[rev-vdW-DF2] CuAs2O6 (space group P-1), -2.4% uniaxial strain along [010], other dimensions held: largest atomic spin magnetic moment = 0.568 μB, E_strained − E_unstrained = 4.903 meV per atom, uniaxial stress σ (positive in tension) = -4.471 GPa
[TPSS] KCN (space group R3m), at 20 GPa: electron band mass = 0.65 m_0
[MACE-MPA-0 (machine-learned potential)] PbMg2Cl6 (space group P-31m): formation enthalpy = -1.74 eV per atom
[rev-vdW-DF2] Ge2MnTe4 (space group R-3m), +1.5% biaxial strain in the (0001) plane, other dimensions held: net magnetization = 0.45 Bohr magnetons per atom
[HSE] SnPSe2 (space group P21/m): electronic density of states near the Fermi level (within about 0.2 eV) = 0.275 states/eV per atom
[r²SCANh] CsRb2AsO4 (space group I-42m), on the lattice of CsK2AsO4: calculated minimum direct band gap = 5.159 eV
[HSE] BeMg3S2Te2 (space group R3m): cell volume per atom = 25.1 A^3/atom
[GGA-PBEsol] Pd10InHgSe2 (space group I4/mmm), +1% biaxial strain in the (001) plane: cell volume per atom = 16.2 A^3/atom
[DFT-LDA] TiNi2Au (space group P4/mmm) (remark: doubtful: it includes the strain energy of another functional's geometry): formation enthalpy = -0.30 eV per atom
[MVS] AgInSe2 (space group R-3m): calculated Eg = 0.36 eV; vs lab value: AgInSe2 (I-42d): band gap 1.24 eV (single crystal, 80 K, optical absorption edge)
[rVV10] Sr3Bi2O4Te2 (space group R-3m): cell volume per atom = 22.4 A^3/atom
[rev-vdW-DF2] Cu2CdSiSe2Te2 (space group Fmm2) (remark: doubtful: the gap is so narrow that the bands may be inverted): electron band mass = 0.05 m_0